1. PdBi2 (space group Fm-3m), (110) slab, 9.5 Å thick: DFT (LDA) (remark: doubtful) electronic density of states near the Fermi level (within about 0.2 eV) 0.546 states/eV per atom
2. SnAu8 (space group I4/mmm): HSE12s computed band gap Eg 0.00 eV
3. La4Mg3 (space group Cmmm), neutral vacancy on the La sublattice (14-fold site), 28-atom host supercell, Mg-rich regime: optB88-vdW (remark: doubtful: it includes the strain energy of another functional's geometry) E_form 1.17 eV
4. PtCoO3 (space group Cmmm): DFT (r2SCAN) average volume per atom 10.6 Å3/atom
5. CoCaOS (space group Cmc21), neutral Co interstitial, supercell of 32 atoms: DFT (r2SCAN) net magnetic moment of the simulation cell (spin only) 3 μB, maximum atom-resolved spin moment 2.266 μB
6. CrBiS3 (space group P-1), substitutional Ti on the Bi site, 1-in-6 replacement: r2SCAN+rVV10 net magnetic moment of the simulation cell (spin only) 19 μB, maximum atom-resolved spin moment 2.995 μB
7. AgNa2Cl3 (space group Immm): DFT-PBEsol (remark: without LO-TO splitting) maximum zone-center phonon frequency (no LO-TO splitting) 196 cm⁻¹
8. Sc3GeS2 (space group P-3m1), (11-20) slab, 7.4 Å thick: SG4 E_vac − EF 3.57 eV
9. Ni6Pt2Fe (space group C2/m): DFT (r2SCAN) average volume per atom 11.9 Å3/atom
10. CuCo (space group R-3m), (11-20) slab, 7.4 Å thick: DFT-PBEsol E_vac − EF 4.50 eV
11. ZrTe3 (space group P21/m): MN12-SX computed band gap Eg 0.00 eV [observed: band gap = 0 eV (monoclinic, a metal, no gap)]
12. InGeI3 (space group Cmcm), (110) slab, 16.5 Å thick: vdW-DF3-opt1 (remark: doubtful: the cells may differ in a second way, such as a distortion that only some of them made, so their differences needn't come from the stated change) electron affinity (EA) 3.97 eV
13. Ba2NiF6 (space group P-3m1): PBEsol+DMFT largest paramagnetic-state d-shell local moment at long times 1.929 μB, largest unscreened (instantaneous) d-shell local moment 1.947 μB
14. AlCu6Co (space group R-3m), (11-20) slab, 10.1 Å thick: HISS (remark: doubtful) spin polarization near EF -8.39 %
15. Pt3CrY2Si4 (space group P-4m2), neutral vacancy on the Pt sublattice (5-fold site), supercell of 30 atoms: MS-B86bl electronic density of states near the Fermi level (within about 0.4 eV) 0.365 states/eV per atom, spin polarization near EF -3.40 %, net magnetic moment of the simulation cell (spin only) 8 μB, maximum atom-resolved spin moment 2.795 μB
16. ZrPbO3 (space group R-3): SevenNet-l3i5 (machine-learned potential) average volume per atom 17.5 Å3/atom [observed: ZrPbO3 (Pbam): volume = 14.27 Å³/atom (100 K, diffraction)]
17. Al9CuAgTi (space group P4mm), neutral vacancy on the Al sublattice (next to 8 Al, 2 Cu and 2 Ti), 24-site supercell, all Δμ = 0 relative to the elemental phases: hybrid DFT (HSE06) (remark: doubtful: it includes the strain energy of another functional's geometry) E_form 1.23 eV
18. ZnSn4MgO6, neutral Mg-on-Sn antisite defect (site 3 of 4) in a sheet, supercell of 36 atoms: LDA+U (remark: doubtful) IP 5.24 eV
19. PuOF (space group P4/nmm), (100) surface, 7.8 Å film: DFT (r2SCAN) (remark: doubtful: it includes the strain energy of another functional's geometry) specific surface energy 0.77 J/m^2
20. VSbRh6 (space group P4/mmm): DFT (r2SCAN) crystal density 11.45 g/cm^3, mean nearest-neighbour (NN) spacing 2.663 angstrom, avg. distance from V to its 12 NNs 2.686 angstrom, avg. distance from Sb to its 12 NNs 2.766 angstrom
21. HfSb2 (space group P4/nmm): DFT-PBEsol (remark: doubtful) electronic density of states near the Fermi level (within about 0.4 eV) 0.352 states/eV per atom
22. NbW3S7Se (space group Cm): DFT (r2SCAN) electronic density of states near the Fermi level (within about 0.4 eV) 0.266 states/eV per atom
23. Zn3Mg2SSe4 (space group R3m), substitutional Ag on the Mg site (site 2 of 2), 1-in-8 replacement: DFT-PBEsol ΔE_sub 3.03 eV
24. 2H-NbS2 (space group P63/mmc), As substituting for S, 1 in 16: rVV10 ΔE_sub 1.93 eV
25. Ti5Mo (space group Cmmm): r2SCAN+SOC electronic density of states near the Fermi level (within about 0.4 eV) 1.272 states/eV per atom
26. Ti3Mo2C5 (space group C2/m): WC average volume per atom 10.0 Å3/atom
27. ordered GeS0.5Se0.5, two-dimensional (2D) nanosheet: DFT (r2SCAN) electron affinity (EA) 3.20 eV
28. UBaTe4 (space group C2/m), (100) slab, 18.4 Å thick: DFT (LDA) electronic density of states near the Fermi level (within about 0.2 eV) 1.779 states/eV per atom, spin polarization near EF 93.37 %, maximum atom-resolved spin moment 2.138 μB
29. Zn3CdSe2Te2 (space group P3m1), (11-20) slab, 4.2 Å thick: DFT (r2SCAN) specific surface energy 0.20 J/m^2
30. Zn2SrCs2Se4 (space group C2/m): WC (remark: doubtful) hole effective mass (harmonic mean over directions) 0.676 m_0
31. ZnMg2O3 (space group Cmmm), substitutional Au on the Mg site (site 1 of 3), 1-in-16 replacement: DFT-PBEsol net magnetic moment of the simulation cell (spin only) 1 μB, maximum atom-resolved spin moment 0.489 μB
32. SC16 GaAs (space group Pa-3), Ge substituting for Ga, 6.25% Ge: DFT (LDA) (remark: doubtful: the k-mesh, or the interpolation on it, may be too coarse) net magnetic moment of the simulation cell (spin only) 0.404 μB, maximum atom-resolved spin moment 0.041 μB